PBEsol gives ScCoAlGa in Cmc21 a volume of 15.2 Å³ per atom. PBEsol gives the niobium tungsten titanium oxide Nb2WTiO8 in Cmmm a volume of 11.2 Å³ per atom. r2SCAN gives Ti4Co2AgIn4 in P2/m a volume of 17.6 Å³ per atom. OFR2 predicts that intermetallic Ir3Au in I4/mmm has a volume of 14.8 Å³ per atom. PBEsol predicts that CrSn2O6 in P42/mnm has a volume of 11.2 Å³ per atom. r2SCAN gives intermetallic V4TaIr5 in P4/mmm a volume of 14.1 Å³ per atom. r²SCAN+D3(BJ) gives C16H4I4P4 in P-1 (pressurized to 1.5 GPa) a volume of 15.5 Å³ per atom. PBEsol predicts that the dysprosium copper nickel germanide DyCuNiGe2 in I-4m2 has a volume of 16.0 Å³ per atom. r2SCAN predicts that Ti6CoBi in Pm-3 (at 6 GPa) has a volume of 15.8 Å³ per atom. EAM (force field) gives intermetallic MgNi2Al in Fm-3m a volume of 15.5 Å³ per atom. r2SCAN gives intermetallic La2Ni2Au3 in C2/m a volume of 20.0 Å³ per atom. SevenNet-0 (machine-learned potential) gives lanthanum hafnium oxide in P21 a volume of 14.4 Å³ per atom. r²SCAN+D3(BJ) predicts that In2Al3AsSb4 in R3m has a volume of 29.9 Å³ per atom. r²SCAN+D3(BJ) predicts that Nb2Re2S7Te in Pm (under uniaxial strain of +1.5% in the [010] direction) has a volume of 19.4 Å³ per atom. SevenNet-0 (machine-learned potential) gives beta-MoSi2 in P6222 (-3% uniaxial strain along [0001]) a volume of 13.6 Å³ per atom. Experiment gives unstrained MoSi2 (I4/mmm) a volume of 13.42 Å³/atom (diffraction). r2SCAN gives the tungsten molybdenum chromium nitride W2Mo2CrN5 in P3m1 (under uniaxial strain of +1.5% in the [0001] direction) a volume of 9.9 Å³ per atom.